Calculations on the SnHo3Se2 (01-12) surface (P-3m1, #164) with r2SCAN+rVV10 yield a work function of 3.4 eV.

Calculations on TiO5S (Pnma, #62) with HSE06 with spin-orbit coupling where it matters, at 300 K yield a density-of-states mass of the electrons in HSE06 of 4.71 mₑ.

Calculations on the CuNbSi (210) surface (Pnma, #62) (slab: large) with DFT-r2SCAN yield an adsorption energy of H by r2SCAN of -0.55 eV, an adsorption energy of S by r2SCAN of -2.18 eV and an adsorption energy of H less that of S by r2SCAN of 1.63 eV.

With a hybrid's calculation of manganese's light (HSE06 ΔSCF on r2SCAN+U's structure, scaled to measurement), we obtain for CaTeO3 (P2_1, #4) an energy of Mn²⁺'s emission of 1.855 eV.

With DFT-r2SCAN, we obtain for NiIr2 (Immm) a shear modulus of 170 GPa and a Young's modulus of 435 GPa.

With DFT-r2SCAN, we obtain for ZrTi2S (Cmcm) a volume of 16 Å³/atom.

With DFT-r2SCAN, we obtain for Zr3SnN (Pm-3m) (remark: the magnetic order is undecided) a largest atomic moment of 0.23 μB, a magnetisation of 0.24 T, a size of the spin polarisation at Fermi level of 53 % and a lead of parallel spins over the best other order of 6 meV per magnetic atom.

With r2SCAN+rVV10, we obtain for the (310) surface of YZr4N4 (I4/m) a work function of 2.9 eV.

With HSE06 with spin-orbit coupling, we obtain for YTa3N6 (P21/m) a computed band gap of 1.0 eV.

With DFT-r2SCAN, we obtain for Cd2ZnTe3 (Cc) a volume of 33 Å³/atom.

With the study of a defect (r2SCAN, against HSE06's band edges), we obtain for a C_N center in Al7YN8 (Cm, #8) a defect's formation energy in mid-gap, under the growth that favours it of 1.59 eV.

Calculations on α-W2HfO8 with DD-r2SCANH with spin-orbit coupling yield an excess of the least direct gap over the band gap by DD-r2SCANH of 0.07 eV.

With DFT-r2SCAN, we obtain for Mn3Mg8O11 (R-3m, #166) a shear modulus of 108 GPa and a Young's modulus of 265 GPa.

With r2SCAN+D4, we obtain for BiSbOS2 (P4/nmm, #129) an exfoliation energy of 27.6 meV/Å² and an exfoliation energy without the dispersion term of 13.3 meV/Å².

Calculations on Pb2CoLa6 (Fm-3m, #225) with DFT-r2SCAN yield a shear modulus of 21 GPa and a Young's modulus of 54 GPa.

Calculations on Cd3BeSe4 (P-43m) with DFT-HSE06 yield a volume of 25 Å³/atom.

Calculations on Ba3Ag4Cd4 (Immm) with DFT-r2SCAN yield a density of 6.61 g/cm³, an energy above competing phases of 19 meV/atom, a cohesive energy of 2.28 eV/atom and a states at Fermi level of 0.66 per eV per atom.

With DFT-r2SCAN, we obtain for NbZr7C8 (Fm-3m, #225) a shear modulus of 183 GPa and a Young's modulus of 438 GPa.

With DFT-HSE06, we obtain for SnCdCu2Se2S2 (Fmm2, #42) a computed least direct gap of 0.86 eV and a computed band gap with spin-orbit coupling of 0.82 eV.

Calculations on Cu2SrO2 (I4_1/amd, #141) with HSEsol yield a net magnetic moment of 0.0 μB/atom.

With the study of adsorption in HSE06+D4 (starting from r2SCAN's structures), we obtain for the ZnBe2Rh2 (001) surface (I4/mmm, #139) an adsorption energy of H by HSE06+D4 of -0.51 eV, an adsorption energy of CO by HSE06+D4 of -1.322 eV and an adsorption energy of H less that of CO by HSE06+D4 of 0.82 eV.

Calculations on Ba3WO6 (Fm-3m) with DFT-HSE06 yield a computed least direct gap of 4.13 eV and a computed band gap with spin-orbit coupling of 4.08 eV.

Calculations on BaP3 (C2/m) with DFT-r2SCAN yield a volume of 25 Å³/atom.

Calculations on ZnMg2As2 (P3m1, #156) with DFT-r2SCAN yield a shear modulus of 30 GPa and a Young's modulus of 78 GPa.